| Compound | Space group | Case | experiment | Method | Remark | Result |
|---|---|---|---|---|---|---|
| Mg4 O16 S1 Te3 | P-43m, #215 | - | - | SCAN0 | - | strong-absorption onset (α = 10 μm⁻¹) 6.995 eV; reflectance at 589 nm 2.493 %; refractive index at 589 nm 1.375; k at 589 nm 0.000; refractive index at 193 nm 1.596; k at 193 nm 0.033 |
| Cr1 Fe3 Ta2 | R-3m, #166 | - | - | DFT-r2SCAN | - | density of electronic states g(E) within roughly 0.4 eV on either side of the Fermi level 0.807 states/eV per atom; DOS spin polarization near E_F 32.04 %; maximum site-projected spin moment 2.325 μ_B |
| (001)-oriented ordered PbS₀.₅Te₀.₅ surface | C2/m, #12 | t_film = 14.3 Å | - | PET-MAD-S 1.6 (machine-learned potential) | - | γ_surf 0.3 J m-2 |
| Y4SiSeS2 | P2/m | neutral Se vacancy, 32-atom cell | - | DFT-r2SCAN | - | mean outward relaxation of the nearest neighbours around the defect -0.028 Å; largest host-atom relaxation distance 0.046 Å |
| C3 Cr1 Mo1 N1 W2 | P1, #1 | - | - | DFT-r2SCAN | doubtful: the cells may be in different spin or electronic states, so their differences needn't come from the stated change | cell volume per atom 10 Å³ per atom |
| ScIn2GaN4 | C2/m | - | - | DFT-r2SCAN | - | cell volume per atom 12 Å³ per atom |
| (010)-oriented Ni1 Pt2 Si3 Ti3 surface | Imm2, #44 | t_film = 12.2 Å | - | BEEF-vdW | doubtful: it includes the strain energy of another functional's geometry | γ_surf 2.0 J m-2 |
| (010)-oriented Ag7 Au2 Ga2 surface | C2/m, #12 | t_film = 12.0 Å | - | DFT-PBEsol | - | E_vac − E_F 4.6 eV |
| VTa2NbC4 | R3m | neutral V vacancy, 32-atom cell | - | DFT-PBEsol | - | density of electronic states g(E) within roughly 0.4 eV on either side of the Fermi level 0.354 states/eV per atom |
| Pd15AgSn4 | P4/mmm | - | - | DFT-r2SCAN | - | density of electronic states g(E) within roughly 0.4 eV on either side of the Fermi level 0.600 states/eV per atom |
| Cu3 Nb1 S3 Se1 | R3m, #160 | Co_{Cu} center, on 1 of 12 sublattice sites | - | TM | - | theoretical max. energy gap near E_F 1.043 eV; theoretical energy separation between the highest filled and lowest empty states 1.043 eV |
| Cd2 Hg1 Se3 | R3, #146 | Ga_{Cd} center (site 2 of 2), on 1 of 8 sublattice sites | - | DFT (LDA) | doubtful: it includes the strain energy of another functional's geometry | substitution energy E_sub 0.5 eV |
| Al3PAs2 | Imm2 | (010) surface, 17.9 Å film | - | DFT (LDA) | - | VBM depth below vacuum 5.6 eV |
| Ca4 O6 Ru1 | R-3c, #167 | - | - | DFT-r2SCAN | - | formation energy per atom -2.7 eV/atom |
| (11-20)-oriented Hg1 S2 Se1 Zn2 surface | R3m, #160 | t_film = 7.9 Å | - | DFT-r2SCAN | - | theoretical E_g (direct) 1.822 eV |
| (001)-oriented Fe2 Ni1 Se4 surface | C2/m, #12 | t_film = 5.2 Å | - | DFT-r2SCAN | doubtful | density of electronic states g(E) within roughly 0.2 eV on either side of the Fermi level 0.826 states/eV per atom; DOS spin polarization near E_F 3.56 %; maximum site-projected spin moment 2.064 μ_B |
| (11-20)-oriented Ag2 Al1 Cu4 surface | R3m, #160 | t_film = 6.8 Å | - | rVV10 | doubtful | density of electronic states g(E) within roughly 0.2 eV on either side of the Fermi level 0.193 states/eV per atom |
| (100)-oriented ordered CdSe₀.₂Te₀.₈ surface | I-4m2, #119 | t_film = 9.1 Å | bulk CdSe0.2Te0.8 (alloy, F-43m): band gap = 1.43 eV (photoluminescence) | HSE03 | - | theoretical band gap E_g 1.9 eV |
| (100)-oriented La2 Mg5 Sc1 surface | I4/mmm, #139 | t_film = 12.5 Å | - | SCAN+rVV10 | doubtful: the cell's symmetry or starting geometry may have kept it from a lower structure | E_vac − E_F 3.5 eV |
| Pb3Sn2S3TeSe | Cm | - | - | DFT-PBEsol | - | alloy formation enthalpy from the R3m parent compounds Pb₃Sn₂S₃Se₂ and Pb₃Sn₂S₃Te₂ 5.448 meV/atom |
| (100)-oriented Co1 Mo1 P1 surface | Pnma, #62 | t_film = 8.6 Å | - | DFT-HSE06 | - | E_vac − E_F 5.0 eV |
| Se5 Sr4 Y1 | I4/m, #87 | neutral Srᵢ center, supercell of 30 atoms | - | DFT-r2SCAN | doubtful: the result may have an error that comes from the set-up or the analysis | largest host-atom relaxation distance 2.515 Å |
| (110)-oriented Ag3 K1 Te2 surface | C2/m, #12 | t_film = 8.6 Å | - | PBEsol+D3 | - | CBM depth below vacuum 3.0 eV |
| Cu22 Mg9 Zn2 Zr3 | P31m, #157 | dopant pair: middle | - | HISS | doubtful: it includes the strain energy of another functional's geometry | pairwise interaction energy ΔE_int (positive = repulsive) -0.106 eV |